Simulation summary

| formula | symmetry | case | method | remark | result | observed |
|---|---|---|---|---|---|---|
| NiCoGeSi | No. 25 | - | DFT-PBEsol | - | density of states within about 0.4 eV of the Fermi level 0.537 states/eV per atom | - |
| MoNb3S8 | No. 8 | - | PBE+D3(BJ) | - | lattice constant a 11.88 Å; lattice constant b 3.264 Å; lattice constant c 11.32 Å; density 4.836 g/cm³; mean distance to the nearest neighbour 2.435 Å; β of the conventional cell 99.06 ° | - |
| delta-GaSe | - | 2D sheet, 1-layer | PBE+D3(BJ) | - | electron affinity 3.80 eV | GaSe (phase not stated): electron affinity = 3.35 eV |
| Al10CrW | No. 149 | germanium substituting for aluminum (Ge(Al)) (site 2 of 5), sublattice concentration 1/30 | DFT-r2SCAN | - | substitution energy 1.01 eV | - |
| CuAu-type PtNi | - | - | PET-OMat-S (machine-learned potential) | - | energy of formation -0.10 eV/atom | Pt0.5Ni0.5 (alloy, Fm-3m): formation enthalpy = -9.264 kJ/mol (298 K, solid solution, from solid Pt and Ni) |
| ordered AgBr0.25Cl0.75 | No. 221 | - | SevenNet-0 (machine-learned potential) | - | volume 23.0 Å³/atom | - |
| ordered Ga0.5Al0.5As | - | slab model of the (11-20) surface, ~8 Å slab cut parallel to the {110} planes of the cubic parent structure | HSE06@PBE | - | calculated band gap 1.69 eV | - |
| CeLaTe6 | Amm2 | - | SevenNet-l3i5 (machine-learned potential) | doubtful: it includes the strain energy of another functional's geometry | energy of formation -1.02 eV/atom | - |
| Mo2WSi6 | No. 21 | (001) surface plane, 6.6 Å thin film | WC | doubtful: it includes the strain energy of another functional's geometry | surface energy 2.25 J/m2 | - |
| InAu3 | No. 59 | (100) surface plane, 9.4 Å thin film | DFT-PBEsol | - | mean distance to the nearest neighbour 2.896 Å; distance between the film's outermost nuclei 7.446 Å; shortest distance between two atoms 2.881 Å | - |
| bcc Fe | Im-3m | (111) surface, 8.9 Å film | PET-OMat-S (machine-learned potential) | - | surface energy 2.77 J/m2 | Fe (Im-3m): mean surface energy = 2 J/m² |
| CsNiCl3 | P63/mmc | Cu substituting for Ni, 16.7% Cu | AM05 | - | calculated widest gap near the Fermi level 0.706 eV; calculated gap between filled and empty levels 0.043 eV | undoped CsNiCl3 (P63/mmc): optical gap = 3.51 eV (powder, diffuse reflectance) |
| Pb2HfBa3O9 | No. 123 | - | DFT-r2SCAN | doubtful: the average over energy may be far from the value at the Fermi level itself, and can even change the other way | density of states within about 0.4 eV of the Fermi level 0.201 states/eV per atom | - |
| AlCuTe2 | No. 166 | neutral antisite aluminum on the tellurium sublattice (Al(Te)), 28 atoms per supercell | MS2 | - | density of states within about 0.4 eV of the Fermi level 0.308 states/eV per atom | - |
| CuPt-ordered GaP0.5As0.5 | - | (11-20) surface plane, 5.9 Å thin film | PW91 | doubtful: it includes the strain energy of another functional's geometry | surface energy 0.72 J/m2 | - |
| In7As6Sb | No. 119 | neutral vacant indium site (Va(In)) (site 4 of 4), supercell size: 28 atoms, reference: pure elements | SevenNet-l3i5 (machine-learned potential) | - | defect formation energy 1.48 eV | - |